Boltzmann equation in r2SCAN run on HoThSbO2 (I4mm), temperature: 300 finished: average lattice thermal conductivity at 300 K from the Boltzmann transport equation with r2SCAN = 6.16 W/m·K, minimum over directions of the r2SCAN lattice thermal conductivity (LTC) at 300 K = 3.52 W/m·K, r2SCAN anisotropy ratio (max/min) of the lattice thermal conductivity κL at 300 K = 2.1, mean relative phonon linewidth at 300 K (r2SCAN) = 1.5 %, off-diagonal share of the lattice thermal conductivity at 300 K from r2SCAN Boltzmann transport = 2 %
r2SCAN+rVV10 run on CaCd2Ge2 (I4/mmm) finished: theoretical band gap Eg = 0.00 eV
r2SCAN run on Li5ReO6 (C2/m) finished: ε_elec from r2SCAN = 4.13
PBE run on LiScZrRu (F-43m) finished: magnetic moment per atom = 0.00 μ_B/atom
r2SCAN run on Li2ThP2 (P-3m1) finished: formation energy from the elements = -1.23 eV atom⁻¹
r2SCAN run on Th3Al2C (P4132) finished: magnetic moment per atom = 0.00 μ_B/atom
a Pourbaix diagram (r2SCAN, with tabulated energies of ions and oxides) run on LiPtAl2 (Fm-3m), pH: 7 finished: aqueous decomposition free energy ΔG_pbx at 1.23 V and pH 7 = 4.52 eV atom⁻¹, mole fraction of constituent elements other than O and H leached or evolved as gas at 1.23 V, pH 7 = 25 %, volume of oxygen-bearing solid decomposition products relative to the original volume at 1.23 V and pH 7 = 2.3
r2SCAN's bands and phonons, by Fröhlich's formula run on ThH2Br2 (P-3m1) finished: dimensionless Fröhlich carrier–phonon coupling (greater of αe and αh, r²SCAN phonons) = 3.1
r2SCAN+rVV10 run on Na2Sr2N (P-3m1) finished: formation energy from the elements = -0.42 eV atom⁻¹
r2SCAN+rVV10 run on Rb2Te2 (Pbam) finished: formation energy from the elements = -1.03 eV atom⁻¹
r2SCAN run on MgAgAl (Pnma) finished: volume = 18.3 Å³/atom
r2SCAN+rVV10 run on CsSn5 (P6/mmm) finished: solar absorptivity of a planar surface = 32 %, −Re(ε)/Im(ε) at a wavelength of 633 nm = 1.43, optical reflectivity at a wavelength of 633 nm = 68 %, visible light transmittance of a film 10 nm thick = 45 %, polarization-dependent reflectance difference (633 nm) = 52 points, intermediate-to-maximum principal plasma frequency ratio = 1
LDA run on PbCl4 (P-43m) finished: 1/α at 30.4 nm (TDDFT) = 77.8 nm, 1/α at 58.4 nm (TDDFT) = 14.0 nm, TDDFT reflectance at 30.4 nm = 0.17 %, TDDFT reflectance at 58.4 nm = 5.2 %, α⁻¹(30.4 nm)/α⁻¹(58.4 nm) = 5.5
r2SCAN+rVV10 run on SrPrTeBr3 (P4mm) (remark: 4f levels left out) finished: theoretical direct gap Eg^dir = 2.05 eV
r2SCAN run on KZn4P3 (R-3m) (remark: without LO-TO splitting) finished: highest Γ-point phonon frequency = 328 cm-1
r2SCAN+rVV10 run on LiTl2TaTe4 (I-42m) finished: volume = 32.3 Å³/atom